Simulation summary

Calculations on orthorhombic TiRuIrPt [No. 47] with TPSS yield a volume per atom of 14.4 Å³/atom.
With GGA-PBEsol, we obtain for monoclinic Ag2AuCu2 [No. 8] a volume per atom of 14.7 Å³/atom.
With r2SCAN meta-GGA, we obtain for Ag3In2GaTe6 [C2] a volume per atom of 32.9 Å³/atom.
Calculations on orthorhombic Ba2Au4AlGaGe2 [No. 21] with HSE12s yield a volume per atom of 23.3 Å³/atom.
Calculations on tetragonal InGa2AlAs4 [No. 121] with PET-MAD-S 1.6 (machine-learned potential) yield a volume per atom of 24.1 Å³/atom.
With HSE06 hybrid DFT, we obtain for rhombohedral Ca2PtBi3 [No. 155] a volume per atom of 29.2 Å³/atom.
Calculations on monoclinic TeI3 [No. 8] with rVV10 yield a volume per atom of 42.0 Å³/atom.
Calculations on tetragonal Nb2Se [No. 129] with HSE06+D3(BJ) yield a volume per atom of 17.3 Å³/atom. Measurements on Nb2Se (C2/m) find a volume of 18.51 Å³/atom (diffraction).
With GGA-PBEsol, we obtain for PbTe [P63/mmc] a volume per atom of 34.0 Å³/atom. Experimentally, PbTe (Fm-3m) has a volume of 33.61 Å³/atom (298 K, diffraction).
With HSE06 hybrid DFT, we obtain for trigonal BaMgAg2V2O8 [No. 147] (under uniaxial strain of +2.25% in the [1-100] direction) a volume per atom of 13.8 Å³/atom.
With r2SCAN meta-GGA, we obtain for monoclinic Ag2CdSiS3Te [No. 8] a volume per atom of 24.2 Å³/atom.
With r²SCAN+rVV10, we obtain for cubic PtPdCo4 [No. 216] a volume per atom of 12.3 Å³/atom.